Calculated properties

1. RuCo6Rh2 (#71): DFT (PBEsol) DOS near EF (about ±0.4 eV) 1.669 states/eV per atom, energy relative to the composition-weighted average of RuRh8 and RuCo8 in their I4/mmm forms 40.90 meV per atom
2. NaLi2CrO4 (#121), (100) facet, d_slab = 12.5 Å: DFT (PBEsol) surface energy per unit area 0.64 J/m2
3. Li2Cu2TiS4 (#121), (001) facet, d_slab = 16.8 Å: DFT (PBEsol) EA 2.13 eV
4. AlB2-type ZrB2 (P6/mmm), (10-11) surface, 12.9 Å film: WC workfunction 4.14 eV; vs experiment: ZrB2 (P6/mmm): work function = 3.7 eV (probably effective work function, type uncertain, thermionic emission)
5. Cu3PS4 (copper thiophosphate) (#215): DFT (r2SCAN) average volume per atom 17.1 Å^3/atom; vs experiment: Cu3PS4 (Pmn21): volume = 17.52 Å³/atom (diffraction)
6. HgAsP (#160), (11-20) facet, d_slab = 3.5 Å: DFT (r2SCAN) workfunction 4.41 eV
7. MnCrGa (#42): TPSS DOS near EF (about ±0.4 eV) 0.723 states/eV per atom
8. HfSSe (#8), two-dimensional (2D) nanosheet, 1-layer slab: rVV10 IP 5.93 eV